Computed values

compound, symmetry, system, functional, remark, result, expt.
TiTaNbCo, F-43m, -, rSCAN, doubtful, mean Fermi velocity ⟨v_F⟩ 2.578 10⁵ m/s, -
CoPt3, P4/nmm, on the lattice of CoMn3, PBEsol+DMFT, -, largest lasting magnetic moment of any d shell in the paramagnetic regime 0.382 μ_B; max. instantaneous d moment 1.428 μ_B; quasiparticle mass renormalization 1.304, -
LaCoSb2, P4/nmm, -, WC, doubtful: it includes the strain energy of another functional's geometry, formation energy -0.7 eV/atom, -
Au2MgS3SeSi, Cm, -, GGA-PBEsol, -, k (193 nm) 1.748, -
D019 SnV3, P63/mmc, -1% equibiaxial strain in (0001), SG4, -, calculated energy gap 0.0 eV, "unstrained SnV3 (Pm-3n): band gap = 0 eV (a metal, no gap)"
BaPbTi2O6, Amm2, -, r²SCAN, -, volume 13 A^3/atom, -
Au2PRbSe4, I222, +0.75% equibiaxial strain in (001), HSE, -, calculated energy gap 2.2 eV, -
CrIr6V, P4/mmm, -, HSE, -, density of states within about 0.2 eV of the Fermi energy 0.483 states/eV per atom; spin polarization near the Fermi level 39.78 %; highest spin magnetic moment among all atomic sites 2.874 μ_B, -
MgVO3, Cmcm, -2% biaxial strain in the (010) plane, HSE, -, lowest photon energy hν with α ≥ 10 μm⁻¹ 4.314 eV; power reflection coefficient at 589 nm 8.053 %; real part of the complex refractive index at 589 nm 1.792; k (589 nm) 0.000; real part of the complex refractive index at 193 nm 2.141; k (193 nm) 0.002, -
Ag2Au4Li3, C2/m, -, PET-OMat-S (machine-learned potential), -, volume 17 A^3/atom, -
Ge4Nb3Ti3, Amm2, -, LAK, -, density of states within about 0.2 eV of the Fermi energy 0.344 states/eV per atom, -
Mn2IrO4, Imma, Imma order with 62% unlike pairs, HSE, not the ground state, net magnetic moment μ 1.1 μ_B/atom, -
Au5Cu4Pd, Cmmm, -, HSEsol, -, density of states within about 0.2 eV of the Fermi energy 0.199 states/eV per atom, -
Cu2SSe3SiZn, P1, -, HSE, -, calculated energy gap 2.2 eV, -
TiNbSi4, F222, "-3.6% uniaxial strain along [010], other dimensions held", r²SCAN, -, mean nearest-neighbour distance 2.529 Å; shortest center-to-vertex distance in the Nb coordination polyhedron 2.572 Å; maximum distance from Nb to its first-shell neighbors 2.726 Å, -
Hf3TiTa4Si4, Amm2, -, TPSS, -, density of states within about 0.4 eV of the Fermi energy 0.504 states/eV per atom, -